First-principles data

| formula | symmetry | case | theory | volume [Å³/atom] | measured |
|---|---|---|---|---|---|
| defect chalcopyrite cadmium gallium selenide | - | ε_biax = -0.75% in the (110) plane | r2SCAN | 25.8 | unstrained CdGa2Se4 (I-4): volume = 25.28 Å³/atom (diffraction) |
| ScInN2 | P3m1, No. 156 | ε_biax = +1.5% in the (0001) plane | PET-OMat-S+D3(BJ) (machine-learned potential) | 15.1 | - |
| CdZnSe2 | P63mc, No. 186 | ε_biax = +3% in the (0001) plane | PBEsol | 26.2 | - |
| MgFe20Al2B6 | Fm-3m, No. 225 | - | PBE | 10.4 | - |
| LiCrC2O6 | R32, No. 155 | - | PET-OMat-S (machine-learned potential) | 10.2 | - |
| SiO2 (silica) | P6322, No. 182 | - | BKS (force field) | 16.9 | SiO2 (P3221): volume = 12.56 Å³/atom (298 K, diffraction) |
| ScInAlN3 | I4mm, No. 107 | ε_biax = +1.5% in the (001) plane | PET-OMat-S (machine-learned potential) | 11.4 | - |
| NiCu | P-6m2, No. 187 | - | LDA | 10.4 | - |
| AgAu3O2 | R-3m, No. 166 | - | PBEsol | 17.2 | - |
| Cu4O3 | I41/amd, No. 141 | ε_biax = +1.2% in the (001) plane | MACE-MPA-0 (machine-learned potential) | 12.5 | unstrained Cu4O3 (I41/amd): volume = 12.09 Å³/atom (diffraction) |
| WMo2 | Fmmm | -2% uniaxial strain along [001] | EAM (force field) | 15.6 | - |
| NiO | Fm-3m | -1% biaxial strain in the (110) plane | rigid-ion Morse (force field) | 9.1 | unstrained NiO (Fm-3m): volume = 9.11 Å³/atom (diffraction) |
| GeSi3O8 | P3, No. 143 | - | r2SCAN | 16.2 | - |
| MnFeNi6 | P4/mmm, No. 123 | ε_[001] = +3.6%, uniaxial | PBE | 11.4 | - |
| C | R-3m | -3% biaxial strain in the (0001) plane | rev-vdW-DF2 | 8.4 | unstrained C (Fd-3m): volume = 5.67 Å³/atom (323 K, diffraction) |
| Mg6CdZnSe8 | Cmmm, No. 65 | - | LDA | 19.7 | - |